Computed values

Compound; Space group; Case; lab value; Method; Remark; Result
NaBiSSe; R3m; -; -; PET-OMAD-S+D3(BJ) (machine-learned potential); -; "elastic constant C44 31.77 GPa; Poisson's ratio (Voigt–Reuss–Hill average) 0.242; longitudinal wave velocity of the polycrystalline aggregate 3.545 km s⁻¹; polycrystalline shear wave velocity 2.069 km s⁻¹; Θ_D (elastic) 238.3 K"
Ta4Fe2C; Fd-3m; -; -; DFT (PBE); -; net spin moment 0.00 μB/atom
chromous fluoride; P21/c; +1.5% [100] uniaxial strain; unstrained CrF2 (P21/c): volume 12.96 Å³/atom (diffraction); SevenNet-0+D3(BJ) (machine-learned potential); doubtful: it relaxed to a cell whose proportions differ from the given one's by over 8%; volume per atom 13.0 Å³ per atom
Ta2NbC3; P-62m; at 4 gigapascals; -; DFT (PBEsol); -; volume per atom 11.7 Å³ per atom
ScSbGe2Te2; P4mm; -1% biaxial strain in the (001) plane; -; PET-MAD-S 1.6 (machine-learned potential); -; "total energy per atom referenced to zero strain 1.123 meV/atom; mean in-plane stress σ_∥ (positive = tensile) -0.739 GPa"
cadmium metastannate; C2/m; -; -; DFT (PBE); -; volume per atom 14.5 Å³ per atom
SrCaRu2O6; Amm2; -0.8% [001] uniaxial strain; -; DFT (PBEsol); doubtful: the k-mesh, or the interpolation on it, may be too coarse; "DOS within ~0.2 eV of E_F 0.671 states/eV per atom; maximum local spin moment 0.001 μB"
ScInNb2O8; P2; -; -; MACE-MPA-0 (machine-learned potential); -; volume per atom 12.3 Å³ per atom